Simulation summary

| crystal | space group | case | method | result | observed |
|---|---|---|---|---|---|
| Cd2As3I | C2/c, No. 15 | - | r2SCAN | m_e* 0.27 m_e | - |
| Mo3Rh | Pm-3n, No. 223 | ε_biax = +1.5% in the (110) plane | HSE06 | DOS near E_F (about ±0.2 eV) 0.780 states/eV per atom | - |
| HfSe3 | P21/m, No. 11 | uniaxially strained by +0.75% along [010] | r²SCAN+D3(BJ) | elastic strain energy 0.534 meV atom⁻¹; applied uniaxial stress (σ > 0 for tension) 1.009 GPa | - |
| TiCrIrZn | F-43m, No. 216 | uniaxially strained by -1% along [001] | rSCAN | DOS near E_F (about ±0.2 eV) 0.093 states/eV per atom; spin polarization near the Fermi level 38.91 %; largest atomic spin magnetic moment 2.946 μB | - |
| Pb2HgS2Te | I-4m2 | - | PBEsol | directional harmonic mean hole mass ⟨1/m_h*⟩⁻¹ 0.515 m_e | - |
| Ti3Co2Cu3 | P-62m, No. 189 | - | PBEsol | enthalpy of formation -0.23 eV atom⁻¹ | - |
| delafossite ScCuO2 | R-3m | +4.5% biaxial strain in the (0001) plane | AM05 | computed E_g 2.30 eV | unstrained ScCuO2 (3-layer polytype, R-3m): optical gap 3.88 eV (powder, UV-vis absorption spectra) |
| WIr2Co | I4/mmm, No. 139 | FM configuration | PBEsol | net spin moment 0.35 μB/atom | - |